When Ga₈CoLu₂ (P4/mmm, tetragonal) (wavelength: 633, thickness: 10) is calculated with r2SCAN, the colour coordinate b* is 1, the metric chroma (C*) is 1, the α_sol (flat surface) is 35 %, the visible light transmission (VLT) at 10 nm film thickness is 14 %, the bandwidth of hyperbolic dispersion is 0.00 eV and the difference in %R between polarizations (λ = 633 nm) is 4 points.
We ran perturbation theory (r2SCAN) on Zn₃LuN₃ (P6₃/mmc, hexagonal) and found that its electronic dielectric constant supplied to AMSET is 7.6.
We ran optB86b-vdW on tungstenite (tungsten disulphide) (P6₃/mmc, hexagonal) and found that its density is 7.60 g/cm^3 and its energy relative to competing phases is -894 meV/atom. Measurements on WS2 (P63/mmc) find a density of 7.5 g/cm³ (C7).
We ran r2SCAN+rVV10 on Au₂CuAsTe₄ (I4̄2m, tetragonal) and found that its total magnetic moment per atom is 0.00 μB/atom.
We ran r2SCAN+rVV10 on La₄O₄Se₂S (Amm2, orthorhombic) and found that its formation energy per atom is -3.17 eV atom⁻¹.
When VTi₃C₂Sb₂ (P3m1, trigonal) is calculated with r2SCAN, the cell volume per atom is 14.5 A^3/atom.
We ran r2SCAN on Ni₂Sc₆Si (P6̄2m, hexagonal) (remark: the magnetic order is undecided) and found that its maximum local moment m_max is 0.11 Bohr magnetons, its magnetic polarization J is 0.09 T, its spin polarization ratio at the Fermi energy (absolute value) is 7 % and its energy of the lowest non-ferromagnetic order relative to the ferromagnetic state is 3 meV per magnetic atom.
When Ta₉Ti₇Ba₆O₄₂ (P3, trigonal) is calculated with r2SCAN, the K_0 is 150 GPa.
When TaHfC₂ (R3̄m, rhombohedral) is calculated with anisotropic Eliashberg theory in r2SCAN, the r2SCAN superconducting critical temperature from the anisotropic Eliashberg equations is 3.8 K.
When Fe₁₄MnGe (Cmmm, orthorhombic) is calculated with r2SCAN+DMFT at 600 K with a fixed double counting, paramagnetic, with an assumed rate for phonons, the DMFT-calculated specific electrical resistance at 600 K is 92 micro-ohm cm and the paramagnetic-state thermoelectric power at 600 K from dynamical mean-field theory is 1 uV/K.
When SrBaO₂ (R3̄m, rhombohedral) is calculated with HSE06, the lattice thermal conductivity along the most conductive direction at room temperature from the Boltzmann transport equation with HSE06 is 3.65 W m⁻¹ K⁻¹.
When InLi₄SbO₆ (C2, monoclinic) is calculated with r2SCAN, the computed direct gap E_g^dir is 4.01 eV.
When Al₂CTe (I4̄2d, tetragonal) is calculated with HSE06 with spin-orbit coupling, the offset of the lowest direct bandgap above the fundamental bandgap (HSE06 hybrid functional with spin–orbit interaction) is 0.00 eV and the HSE06 band gap reduction due to spin-orbit coupling is 0.13 eV.
We ran r2SCAN on titania-II and found that its computed band gap is 3.05 eV. Measurements on TiO2 (Pbcn) find an optical gap of 3.18 eV (nanostructure, roughly, taken as an indirect gap, at an unstated temperature, by EELS and diffuse reflectance, on a nanocrystalline powder).
We ran r2SCAN on Cr₂InKO₈ (R3̄, rhombohedral) and found that its lattice contribution to the thermal conductivity along a at room temperature (Boltzmann transport, r2SCAN functional) is 1.77 W m⁻¹ K⁻¹, its κ_L along b at room temperature (r2SCAN, phonon BTE) is 1.77 W m⁻¹ K⁻¹, its lattice thermal conductivity along [001] at room temperature obtained by solving the BTE with r2SCAN force constants is 0.82 W m⁻¹ K⁻¹, its phonon mean free path at 50% cumulative lattice thermal conductivity at room temperature (BTE, r2SCAN) is 10.0 nm, its isotopically pure average lattice thermal conductivity at room temperature (r2SCAN, BTE) is 1.46 W m⁻¹ K⁻¹ and its four-phonon (4ph) share of scattering among the phonons responsible for heat transport at room temperature from the Peierls–Boltzmann equation in r2SCAN is 22.9 %.
We ran r2SCAN on Th5C4 (R-3m) and found that its formation energy per atom is -0.39 eV atom⁻¹.
We ran r2SCAN+rVV10 on SnLi₂Se₃ (Cc, monoclinic) and found that its cell volume per atom is 25.2 A^3/atom. As measured, it has a volume of 25.08 Å³/atom (173 K, diffraction).
When Nb₄BaO₅F (P4/mmm, tetragonal) is calculated with G0W0 from r2SCAN, the G0W0 band narrowing at the Fermi level (r2SCAN starting point) is -1 %, the r2SCAN+G0W0 occupied QP bandwidth is 9.93 eV and the G_0W_0(r²SCAN) QP spectral weight Z at the Fermi energy is 0.66.
We ran Boltzmann equation in r2SCAN+rVV10 on SnHgAg₂Te₄ (I4̄, tetragonal) (temperature: 300) and found that its average phonon broadening relative to mode frequency at room temperature from the BTE with the r2SCAN functional is 5.89 % and its r2SCAN BTE coherent share of κ_lat at room temperature is 14.67 %.
We ran r2SCAN+U on CdFe₂As₂O₁₀H₂ (P2₁/c, monoclinic) and found that its formation energy per atom is -1.49 eV atom⁻¹.
We ran r2SCAN+rVV10 on CaGeSe₂ (R3̄m, rhombohedral) and found that its computed band gap is 1.61 eV.
We ran r2SCAN on MnB₄ (manganese tetraboride) (Pnnm, orthorhombic) and found that its ⟨ε_2^inter⟩ (λ = 800–2500 nm) is 13.4, its mean absorption cross section per unit volume of a small sphere in water at wavelengths from 700 to 1350 nm is 4.1 μm² per μm³ and its mean absorption cross section per unit volume of a small sphere in water at wavelengths from 400 to 700 nm is 7.9 μm² per μm³.
We ran r2SCAN on Pt₇Na₃B₂ (R3̄m, rhombohedral) and found that its density is 12.61 g/cm^3, its energy relative to competing phases is 30 meV/atom, its E_coh per atom is 5.07 eV atom⁻¹ and its density of states at the Fermi level is 0.42 per eV per atom.
When CaSc3Ni8 (R3m) is calculated with r2SCAN, the cell volume per atom is 13.8 A^3/atom.
We ran r2SCAN on the (001) surface of NbSiAs (P4/nmm) and found that its E_surf is 0.92 J m⁻².
We ran r2SCAN on Pr₂SeS₂(0001) (P3̄m1, trigonal) and found that its E_surf is 0.44 J m⁻².
When RuZr₆O (P1̄, triclinic) (spin-restricted) is calculated with r2SCAN, the computed band gap is 0.00 eV.
When OsLi₄H₆ (R3̄c, rhombohedral) is calculated with r2SCAN, the lattice contribution to the thermal conductivity along a at room temperature (Boltzmann transport, r2SCAN functional) is 3.69 W m⁻¹ K⁻¹, the κ_L along b at room temperature (r2SCAN, phonon BTE) is 3.69 W m⁻¹ K⁻¹, the lattice thermal conductivity along [001] at room temperature obtained by solving the BTE with r2SCAN force constants is 5.32 W m⁻¹ K⁻¹, the phonon mean free path at 50% cumulative lattice thermal conductivity at room temperature (BTE, r2SCAN) is 18.1 nm, the isotopically pure average lattice thermal conductivity at room temperature (r2SCAN, BTE) is 4.29 W m⁻¹ K⁻¹ and the four-phonon (4ph) share of scattering among the phonons responsible for heat transport at room temperature from the Peierls–Boltzmann equation in r2SCAN is 12.9 %.
When Pd₄K₂P₃ (I4̄m2, tetragonal) is calculated with r2SCAN, the relative spread of the superconducting gap over the Fermi surface (r2SCAN, with any SOC correction) is 76 %, the London magnetic penetration depth of the defect-free crystal (r2SCAN plus any SOC correction) is 98 nm, the clean-limit coherence length (r2SCAN, with any SOC correction) is 12 nm, the electron–phonon coupling constant times mean square phonon energy (r2SCAN, including any spin–orbit correction) is 282 meV², the α²F-weighted log-average phonon energy from r2SCAN, including any correction for SOC is 8.8 meV and the pair-breaking current density in the absence of defects is 88.41 MA/cm².
When Zr₃SiO (Cmcm, orthorhombic) is calculated with r2SCAN, the formation energy per atom is -1.64 eV atom⁻¹.
When AuCu3-type Ga₃Lu(211) is calculated with r2SCAN, the WF is 3.96 eV.
We ran r2SCAN on Ga₃ZnTi₅ (P6₃/mcm, hexagonal) and found that its signed spin polarisation of the current (majority +, minority −) is 0.00 %, its smallest unscreened plasma frequency for any polarisation direction is 1.35 eV, its intraband plasma frequency maximised over crystal directions is 2.84 eV, its ρ × λ is 26.7 10⁻¹⁶ Ω m², its resistivity–mean free path product along the most favorable axis is 14.2 10⁻¹⁶ Ω m² and its highest ρλ among the transport axes is 48.0 10⁻¹⁶ Ω m².